The (100) surface of LaYV2O8 (No. 119) (3.6-Å-thick slab) was studied in GGA-PBE, where its conduction band minimum below the vacuum level equals 3.53 eV. Within GGA-PBE, the (100) surface of Nb2AsP (Imm2) (8.5 Å film) is found to have a surface formation energy of 2.39 J/m2. In experiments on bulk Bi2S1.5Te1.5 (alloy, R-3m), the band gap is 0.2 eV (ARPES at 10-80 K). Within HSE06 hybrid DFT, the (010) surface of ordered Bi2S1.5Te1.5 (No. 8) (8.4-Å-thick slab) is found to have a calculated band gap Eg of 1.47 eV. Within GGA-PBE, Pd2GeSi (Pmn21) is found to have an electronic DOS in a window of about ±0.2 eV centered on the Fermi energy of 0.259 states/eV per atom. In the lab, Mg2Cu (Fddd) shows a formation enthalpy of -0.102 eV/atom (orthorhombic, 298 K). Within GGA-PBEsol, Mg2Cu (No. 70) is found to have a ΔEf of -0.10 eV atom⁻¹. A neutral gallium vacancy (site 3 of 4) in Ga2AlAsSb2 (No. 8) (simulation box of 36 atoms) was studied in GGA-PBE, where its calculated energy of the lowest unoccupied state relative to the highest occupied state equals 0.000 eV. TaNbAsP (Pc) was studied in PET-OMat-S (machine-learned potential), where its ΔEf equals -0.75 eV atom⁻¹. The (100) surface of K2PtH4 (No. 139) (11.3-Å-thick slab) was studied in HSE06@PBE, where its conduction band minimum below the vacuum level equals 2.10 eV. Within r²SCAN+D3(BJ)-ATM, LaGe2TaO8 (No. 119) is found to have a bulk modulus B0 of 189 GPa. In experiments on the (10-10) surface of ZnO (P63mc), the ionisation energy is 7.82 eV ((10-10) face). The (10-10) surface of wurtzite ZnO (P63mc) (8.5 Å film) was studied in GGA-PBEsol, where its VBM depth below vacuum equals 5.83 eV. Al3AsPSb (No. 20) was studied in GGA-PBEsol, where its bulk modulus B0 equals 69 GPa. Within rSCAN, GeCSn14 (No. 216) is found to have an electronic DOS in a window of about ±0.4 eV centered on the Fermi energy of 0.216 states/eV per atom. The (11-20) surface of InGaZnO4 (R3m) (8.3 Å film) was studied in PBE+D3(BJ) (remark: doubtful: it includes the strain energy of another functional's geometry), where its surface formation energy equals 1.28 J/m2. Within r2SCAN meta-GGA, a substitutional phosphorus impurity at the sulfur site in ordered MgS0.5Se0.5 (No. 12) (in-plane biaxial strain of -2.4%, (11-20) orientation (pseudocubic {110}), 1-in-9 substitution) is found to have a cell spin magnetic moment of 1 Bohr magnetons and a highest spin magnetic moment among all atomic sites of 0.346 Bohr magnetons. Within AM05, a 2D sheet of PdTa2S3Se3 (remark: doubtful) is found to have a work function of 5.32 eV. ordered Mg0.25Cd0.75S (No. 221) was studied in GGA-PBE, where its density ρ equals 5.028 g cm⁻³, its mean NN distance equals 2.724 Å, its unit-cell parameter a equals 5.449 Å, its average nearest-neighbor distance around Cd (CN = 6) equals 2.724 Å and its average nearest-neighbor distance around Mg (CN = 6) equals 2.724 Å.